Compound, Symmetry, Case, Functional, Remark, Magnetic moment per atom [Bohr magnetons per atom], measured
MgCoO2, P4/mmm, -, hybrid DFT (HSE06), not the ground state, 0.75, -
VInO3, R-3, -, AM05, -, 0.40, -
Y2Co2RhPb, C2/m, -, LDA (VWN), -, 0.07, -
PdNi4, I4/m, -, hybrid DFT (HSE06), doubtful: it relaxed to a cell whose proportions differ from the given one's by over 8%, 0.73, -
Rb4RuO4, C2/m, "+2.25% shear, axes [100] and [010]", WC, -, 0.22, -
antiperovskite Fe3ZnC, -, -, DFT-PBEsol, -, 0.80, -
MnAgAu2S4, I-42m, -, DFT (r2SCAN), -, 0.25, -
MnCo2Sn, Fm-3m, uniaxial strain ∥ [110]: +1.5%, DFT (r2SCAN), -, 1.31, "unstrained MnCo2Sn (Fm-3m): saturation moment per atom 1.235 μB (powder, 5 K, SQUID)"
LiRuBr6, R-3, -, DFT (LDA), not the ground state, 0.15, -
MnTiF6, R-3, on the lattice of MnNiF6, DFT (r2SCAN), -, 0.62, -
Fe4Al3, I4/mmm, uniaxial strain ∥ [001]: +4.5%, hybrid DFT (HSE06), -, 1.56, -
MnCd3O4, Pmmm, -, DFT-PBEsol, not the ground state, 0.61, -